DFT results

According to HSE06@PBE, Ge3Si3N8 in No. 174 (-1% equibiaxial strain in (0001)) has a theoretical smallest direct gap of 4.913 eV.
According to PBE+D3(BJ), selenium (Se) in No. 152 (+1.5% [0001] uniaxial strain) has a lattice constant a of 4.031 Å, a lattice constant c of 5.208 Å, a density of 5.369 g/cm³, a mean distance to the nearest neighbour of 2.449 Å, a shortest distance from Se to its first shell of neighbours of 2.449 Å and a longest distance from Se to its first shell of neighbours of 2.449 Å. In experiments on unstrained Se (hexagonal A8, P3121), a = 4.366, c = 4.954 Å. In experiments on unstrained Se (hexagonal chains, P3121), the density is 4.81 g/cm³ (298 K).
At the DFT-PBEsol level, ZrRuN2 in R-3m (+1.2% shear strain between [0001] and [1-100]) (remark: without LO-TO splitting) shows a highest zone-center phonon frequency of 612 cm-1.
At the PBE+D3(BJ) level, Sn2PtSe6 in P-3m1 (at 6 GPa) shows a volume of 21.1 Å³/atom.
At the MACE-MPA-0 (machine-learned potential) level, BaCaNb2O6 in P4/mmm shows a volume of 13.7 Å³/atom.
According to HSE06@PBE, SnSi3O8 in C2/m (+4.5% shear strain between [100] and [010]) has a theoretical smallest direct gap of 4.983 eV.
According to DFT (LDA), ZnSnAs2 in P-4m2 has a volume of 24.2 Å³/atom. When ZnSnAs2 (I-42d) is measured, the volume is 25.04 Å³/atom (diffraction).
At the SCAN level, ScAlN2 in P4/mmm (+1.5% shear strain between [100] and [001]) shows a theoretical band gap of 1.08 eV.